[WC] orthorhombic HfNiSi2 in Pmn2_1, no. 31, (100) facet, 5.7 Å film (remark: doubtful: it includes the strain energy of another functional's geometry): E_surf = 1.7 J m-2
[r2SCAN+SOC] monoclinic TaW3GeSi7 in Cm, no. 8, substitutional Ti impurity at the W site (site 1 of 3), 16.7% Ti: density of states within about 0.4 eV of the Fermi energy = 0.224 states/eV per atom
[PBEsol+D3] rhombohedral bismuth triselenide in R-3m, no. 166: cell volume per atom = 27 Å3/atom; vs expt.: volume = 28.38 Å³/atom (diffraction)
[DFT (PBEsol)] rhombohedral NiPt3As8 in R-3, no. 148: cell volume per atom = 17 Å3/atom
[r2SCAN+rVV10] tetragonal Cu2InGaSe4 in I-42m, no. 121: bulk modulus B = 69 GPa
[DFT (PBEsol)] Ba2ZrTiO6 in Fm-3m, Hf substituting for Zr, 1 in 4 (remark: doubtful): ΔE_sub = -0.2 eV
[rSCAN] NaLiGaH2 in I4mm: density of states within about 0.4 eV of the Fermi energy = 0.084 states/eV per atom
[PBE+D3(BJ)] orthorhombic WZrTe4 in Pmn2_1, no. 31: cell volume per atom = 26 Å3/atom
[DFT (r2SCAN)] IrCuAl4 in I422, neutral Cu vacancy, 24-atom cell: average outward displacement of the defect's nearest neighbors = -0.031 Å, maximum host-atom displacement Δr_max = 0.048 Å
[MACE-MPA-0 (machine-learned potential)] rhombohedral ScInO3 in R-3, no. 148 (remark: without LO-TO splitting): highest Γ-point phonon frequency = 594 cm-1
[PET-OMat-S (machine-learned potential)] trigonal NbW2 in P-3m1, no. 164: cell volume per atom = 17 Å3/atom
[r2SCAN+rVV10] YSe in Immm: density of states within about 0.4 eV of the Fermi energy = 0.458 states/eV per atom
[optB88-vdW] hexagonal YLiSi in P-62m, no. 189, (10-10) facet, 18.0 Å film: E_surf = 1.5 J m-2
[HSE06@PBE] hexagonal KSr2AsI2 in P-6m2, no. 187, (11-20) facet, 6.7 Å film: calculated direct gap E_g,dir = 0.871 eV
[AM05] β-Si3N4 in P63/m: calculated max. energy gap near E_F = 4.219 eV, calculated ε(lowest unoccupied) − ε(highest occupied) = 4.219 eV; vs expt.: Si3N4 (Fd-3m): band gap = 4.85 eV (powder, soft X-ray emission and absorption)
[DFT (PBEsol)] orthorhombic Ta2VC3 in Immm, no. 71, (010) facet, 4.4 Å film (remark: doubtful): density of states within about 0.2 eV of the Fermi energy = 0.424 states/eV per atom
[DFT (PBE)] rhombohedral CsRbO6Cl2 in R3m, no. 160: single-crystal elastic constant C44 = 7.34 GPa, highest Γ-point phonon frequency of the simulation cell = 898.7 cm-1, excess enthalpy over a mechanical mixture of R3m RbO3Cl and R3m CsO3Cl = 2.819 meV atom⁻¹, polycrystalline Poisson's ratio ν (Hill average) = 0.268, longitudinal sound velocity v_l (polycrystalline) = 2.246 km s⁻¹, speed of sound (shear waves, polycrystal) = 1.265 km s⁻¹
[DFT (PBEsol)] orthorhombic SnSSe in Imma, no. 74, (110) facet, 8.0 Å film: EA = 5.1 eV
[HSE06@PBE] HfZrS4 in P2/m, sheet, 2 layers: calculated direct gap E_g,dir = 2.004 eV
[PBE+D3] B1 rubidium chloride, (001) facet, 19.6 Å film: ionization potential = 6.0 eV
[DFT (r2SCAN)] VTaC2, (11-20) film, about 9 Å thick ({110} on the underlying cubic axes), with W for the outermost V: density of states within about 0.2 eV of the Fermi energy = 0.409 states/eV per atom
[MACE-MPA-0 (machine-learned potential)] MnSb4 in P-1: bulk modulus B = 34 GPa
[rigid-ion Morse (force field)] orthorhombic MgZnO2 in Pmn2_1, no. 31, (100) facet, 8.3 Å film: E_surf = 1.3 J m-2
[DFT (r2SCAN)] monoclinic Sb2SeTe2 in Pm, no. 6, sheet, 1 layer (remark: doubtful): EA = 4.3 eV